DFT results

DFT (LDA) gives a sheet of Sn2GeTe6 a work function of 5.25 eV.
GFN1-xTB (tight binding) gives monoclinic Nb1 Se2 (Cm) a volume of 17.6 Å³ per atom. As measured, Nb1 Se2 (P-6m2) has a volume of 21.56 Å³/atom (diffraction).
HSE06@PBE gives the (110) surface of LiNO2 (Imm2) (13.9 Å film) a calculated smallest direct gap of 4.039 eV.
DFT-r2SCAN gives a S atom occupying a Se lattice site (SSe) in tetragonal As3 Se1 Zr2 (P4mm) (1 in 4) a substitution energy of -0.25 eV.